First-principles data

HgZn3Te4 (Pmm2) by PET-OMat-S (machine-learned potential) => cell volume per atom 31.2 Å^3/atom
SrCaCu₄O₄ (I4̄m2, No. 119) by DFT-HSE06 => cell volume per atom 14.2 Å^3/atom
W₇Ni₆ (R3̄m, No. 166) by DFT-PBEsol => cell volume per atom 13.0 Å^3/atom
Sn₃Cd₂S₅ (C2/m, No. 12) by DFT-HSE06 => cell volume per atom 23.0 Å^3/atom
Ti₃WIr₂ (P4/mmm, No. 123) by DFT-PBEsol => cell volume per atom 14.9 Å^3/atom
Cu6V2S4TeSe3 (Cm) by DFT-PBEsol => cell volume per atom 20.3 Å^3/atom
Ca₅Ag (P4/mmm, No. 123) by PET-OMAD-S (machine-learned potential) => cell volume per atom 34.9 Å^3/atom
MgCu₄P₂ (C2/m, No. 12) by PET-OMAD-S (machine-learned potential) => cell volume per atom 13.4 Å^3/atom
Sr4Ag4Te3SBr4 (I4mm) by PET-OMAD-S (machine-learned potential) => cell volume per atom 26.2 Å^3/atom
trilithium antimonide (Immm, No. 71) by PBEsol+D3(BJ) => cell volume per atom 16.0 Å^3/atom [observed: Li3Sb (Fm-3m): volume 17.64 Å³/atom (diffraction)]
LaBiO2Se (P21/m) by DFT-HSE06 => cell volume per atom 21.0 Å^3/atom
CsRh₂As₂ (I4/mmm, No. 139) by DFT-r2SCAN => cell volume per atom 24.0 Å^3/atom
K2CdSiTe4 (I-42m) by DFT-HSE06 => cell volume per atom 34.0 Å^3/atom
Ag₂SnTe₃ (Cmc2₁, No. 36) by DFT-r2SCAN => cell volume per atom 33.7 Å^3/atom
strontium monotelluride (P6₃/mmc, No. 194) by DFT-PBEsol => cell volume per atom 36.7 Å^3/atom
Ag₂CdSiS₃Se (Cm, No. 8) by r2SCAN+rVV10 => cell volume per atom 22.7 Å^3/atom